DFT results

Crystal, Space group, Functional, Bulk resistivity at room temperature [micro-ohm cm], experiment
NiPtInSb, P3m1, r2SCAN meta-GGA, 11.6, -
TcGe, P213, GGA-PBEsol, 68.9, -
CsCl-type TiFe, -, GGA-PBEsol, 7.1, "resistivity 16.7 μΩ cm (CsCl type, 298 K, residual resistivity ratio 8)"
Sc2H3, Pn-3m, GGA-PBEsol, 37.4, -
1T-iridium ditelluride, -, r2SCAN meta-GGA, 45.5, "IrTe2 (C2/m): resistivity 120 μΩ cm (polycrystal, 300 K, PPMS resistivity)"
tetradymite-type Hf2PTe2, R-3m, GGA-PBEsol, 34.7, -
YbCuSb, P63/mmc, r2SCAN meta-GGA, 24.9, -
Pd2PtTl3, Cccm, r2SCAN meta-GGA, 24.5, -
LuYSb2, R-3m, GGA-PBEsol, 17.2, -
LaGa2Al2, I4/mmm, GGA-PBEsol, 18.1, -
NiIrZn2, Fm-3m, GGA-PBEsol, 4.3, -
CaCo2Si2, I4/mmm, r2SCAN meta-GGA, 11.6, -
Li3NiNCl, Imm2, GGA-PBEsol, 4.3, -
β1-NiZn, P4/mmm, GGA-PBEsol, 3.6, -
Li2Pt2H3, Cmmm, r2SCAN meta-GGA, 4.2, -
NiZn3, I4/mmm, r2SCAN meta-GGA, 8.8, -